Computed values

compound & space group & system & method & remark & result & measured \\
\hline
Cu2InAlSe2S2 & C2 & - & the study of doping limits (r²SCAN, against HSE06's band edges) & - & E_pin(p-type) − E_VBM -0.14 eV; n-type Fermi-level pinning position below the conduction band edge 0.44 eV & - \\
Bi3TaO7 & C222_1 & - & HSE06 & - & min[E_CB2(k) − E_CB1(k)] for k near the CBM (HSE06, up to 5 eV) 0.11 eV & - \\
TiAs2 & Pnnm & - & GGA-PBEsol & - & atomic volume 16.7 Å³ per atom & - \\
GaAl3Sb4 & P-43m & - & derived from HSE06, and from the study of doping limits (r²SCAN+rVV10, against HSE06's band edges) & - & energy span from the hole-doping limit to the electron-doping limit 2.07 eV & - \\
V4Zn5 & I4/mmm & - & r²SCAN & - & contribution of {001} to the surface area of the equilibrium crystal shape (ECS) 12 % & - \\
Pb4P3 & R-3m & - & r²SCAN+rVV10 & - & magnetic moment per atom 0.00 μB per atom & - \\
Zr2Co3Ga & P6_3/mmc & - & r²SCAN & - & shear modulus G 73 GPa; tensile modulus 186 GPa & - \\
NbMnSi & P-62m & - & r²SCAN & - & atomic volume 14.4 Å³ per atom & volume 14.07 Å³/atom (diffraction) \\
LaMgPd & P-62m & hydrogen interstitial defect & r²SCAN & in a cell of 18 atoms & H binding energy (one added atom) 0.40 eV; relaxation volume of one H interstitial 0.9 Å3 & - \\
Fe11O12 & P-1 & (20-1) surface & r²SCAN+U & - & surface energy per unit area 0.78 J/m^2 & - \\
CsCl-type CaPd & Pm-3m & - & r²SCAN & - & density 5.65 g/cm^3; E_coh 3.75 eV atom⁻¹; DOS(EF) 0.325 per eV per atom & - \\
purple plague (AuAl2) & Fm-3m & - & r²SCAN & - & shear modulus G 45 GPa; tensile modulus 119 GPa & - \\
LaNi3Cu2 & P6/mmm & (11-21) slab & the study of adsorption in HSE06+D4 (starting from r²SCAN's structures) & - & N adsorption energy (HSE06+D4) -0.70 eV; O adsorption energy (HSE06+D4) -1.15 eV; ΔE_N* − ΔE_O* at the HSE06-D4 level 0.442 eV & - \\
wurtzite-derived Mg2PN3 & - & - & derived from HSE06, and from the study of doping limits (r²SCAN+rVV10, against HSE06's band edges) & - & energy span from the hole-doping limit to the electron-doping limit 3.92 eV & - \\
Hf2MoIn & Fm-3m & (331) slab & r²SCAN & - & WF 4.23 eV & - \\
WSeS & P-3m1 & - & optB86b-vdW & - & magnetic moment per atom 0.00 μB per atom & - \\
CaZn2P2 & P-3m1 & - & HSE06 & - & magnetic moment per atom 0.00 μB per atom & - \\
(As3S4)(AsF6) & Pbcm & - & r²SCAN+rVV10 & - & shear modulus G 7 GPa; tensile modulus 18 GPa & - \\
4H-SiC & - & copper-on-silicon substitution & r²SCAN, against HSE06's band edges & - & EC − ED 2.91 eV; energy of the defect's acceptor level (E_VBM = 0) 1.53 eV; ionisation energy of the defect's deepest level with respect to the closer band edge 1.53 eV & - \\
Hf3Se2 & P6_3/mmc & - & r²SCAN+rVV10 & - & formation enthalpy -1.12 eV atom⁻¹ & - \\
Er4SiTe3 & Cmmm & (201) slab & RPBE & - & RPBE adsorption energy of N -0.84 eV & - \\
Ba2Ge5Si3O18 & P-6 & - & r²SCAN & - & high-frequency dielectric constant ε∞ (r2SCAN) 2.94 & - \\
CoBe16Sn7Ge8As32 & P-4 & - & r²SCAN & - & largest local moment 1.68 μB; magnetization 0.00 T; Fermi-level spin polarization magnitude 0.00 %; energy of the lowest non-ferromagnetic order relative to the ferromagnetic state -12 meV per magnetic atom & - \\
BaSnO2 & Pbcm & - & r²SCANh & - & magnetic moment per atom 0.00 μB per atom & - \\
Ti2TcIr & Fm-3m & - & r²SCAN+rVV10 & - & atomic volume 14.6 Å³ per atom & - \\
Sm2PdO4 & I4/mmm & - & HSE06 & 4f levels left out & theoretical energy band gap 0.65 eV & - \\
TlCuZrS3 & Cmcm & - & r²SCAN+rVV10 & - & density 5.96 g/cm^3; E_hull (compound itself excluded from the hull) -34 meV per atom; E_coh 4.79 eV atom⁻¹ & - \\
Li3CuO3 & P4_2/mnm & - & an optimally tuned hybrid (PBE-based) & - & optimally tuned short-range exact-exchange fraction 25.1 %; spread of the Wannier function used for tuning 0.87 Å² & - \\
Ti3B3N & Cmcm & - & r²SCAN & - & density 4.79 g/cm^3; E_hull (compound itself excluded from the hull) 20 meV per atom; E_coh 6.63 eV atom⁻¹; DOS(EF) 0.28 per eV per atom & - \\
YPtGa3 & Pnma & - & r²SCAN & - & magnetic moment per atom 0.00 μB per atom & - \\
wakefieldite-(Nd) (NdVO4) & - & - & HSE06 & - & atomic volume 14.5 Å³ per atom & volume 14.39 Å³/atom (diffraction) \\
Rh2ZnGe & Fm-3m & - & r²SCAN & - & incompressibility 208 GPa & - \\